Formula & Symmetry & Case & Functional & Remark & Result & experiment \\
\hline
ScAl2N3 & P63mc & - & DFT-PBE & - & volume 11.9 Å³ per atom & - \\
Pd2Ni6Ge7Si & Pm & (001) plane strained biaxially by -1% & SevenNet-0 (machine-learned potential) & - & energy relative to the unstrained cell 1.020 meV/atom; mean in-plane stress, positive in tension -1.142 GPa & - \\
Al6As2PSb3 & P31m & - & DFT-PBE & - & formation energy -0.30 eV per atom & - \\
GaCl2 & Pnna & (001) plane strained biaxially by +1.5% & DFT-PBEsol & - & electron effective mass 1.04 electron masses & - \\
Sr2TiNbO6 & P4/mmm & - & DFT-PBEsol & - & lowest optical phonon at the zone centre (negative if imaginary) -68.46 cm⁻¹ & - \\
Tl2CO3 & P63/mcm & - & DFT-PBEsol & - & formation energy -1.10 eV per atom & Tl2CO3 (C2/m): formation enthalpy = -700 kJ/mol (298 K) \\
CaMn2F10 & C2 & - & DFT-r2SCAN & - & largest spin moment on one atom 2.750 μB & - \\
cinnabar-type HgTe & - & (0001) plane strained biaxially by +2% & DFT-PBEsol & without LO-TO splitting & highest zone-center phonon 169 cm⁻¹ & HgTe (zinc blende, F-43m): highest zone-centre phonon = 116 cm⁻¹ (film, 1.5 K, resonant Raman scattering) \\
Co5Ag6Ni & P3m1 & - & DFT-PBE & - & density of states within about 0.4 eV of the Fermi level 0.907 states/eV per atom; spin polarisation near the Fermi level -58.55 %; largest spin moment on one atom 1.856 μB & - \\
Cs2Pb2Cl3Br3 & P-4m2 & (001) plane strained biaxially by +1% & PET-OMAD-S (machine-learned potential) & - & volume 38.7 Å³ per atom & - \\
L12 HfRh3 & - & - & DFT-r2SCAN & without LO-TO splitting & highest zone-center phonon 208 cm⁻¹ & - \\
Au3Cu5Sn8 & Pm & - & DFT-PBEsol & - & density of states within about 0.4 eV of the Fermi level 0.325 states/eV per atom & - \\